First-principles data

When tetragonal Ge₂MgPdSr in I4̄m2 (+1.5% shear strain between [100] and [001]) is calculated with DFT (r2SCAN) (remark: without LO-TO splitting), the maximum zone-center phonon frequency (no LO-TO splitting) is 282 cm^-1.

We ran DFT-PBEsol on 3C-CSi (-0.5% biaxial strain in the (111) plane) (remark: without LO-TO splitting) and found that its maximum zone-center phonon frequency (no LO-TO splitting) is 799 cm^-1. Measurements on unstrained CSi (3C (zinc blende), F-43m) find a highest zone-centre phonon of 797.5 cm⁻¹ (292 K, FTIR reflectance).

When monoclinic GaIn₂Na₃O₆ in C2/m is calculated with SevenNet-l3i5 (machine-learned potential) (remark: without LO-TO splitting), the maximum zone-center phonon frequency (no LO-TO splitting) is 497 cm^-1.

We ran DFT-PBEsol on triclinic GaPS₂Se₂ in P1 (remark: without LO-TO splitting) and found that its maximum zone-center phonon frequency (no LO-TO splitting) is 514 cm^-1.

We ran DFT (r2SCAN) on orthorhombic Al₄PtRh₃ in Pmmm (at 3 GPa) (remark: without LO-TO splitting) and found that its maximum zone-center phonon frequency (no LO-TO splitting) is 345 cm^-1.

When trigonal InLiTe₂ in P3̄m1 is calculated with hybrid DFT (HSE06) (remark: without LO-TO splitting), the maximum zone-center phonon frequency (no LO-TO splitting) is 241 cm^-1.

We ran DFT-PBEsol on gamma-TiCu in P4/nmm (+2.4% biaxial strain in the (100) plane, other dimensions held) (remark: without LO-TO splitting) and found that its maximum zone-center phonon frequency (no LO-TO splitting) is 289 cm^-1.

When trigonal ordered Cd₀.₅Hg₀.₅Se in P3m1 is calculated with DFT-PBEsol (remark: without LO-TO splitting), the maximum zone-center phonon frequency (no LO-TO splitting) is 185 cm^-1.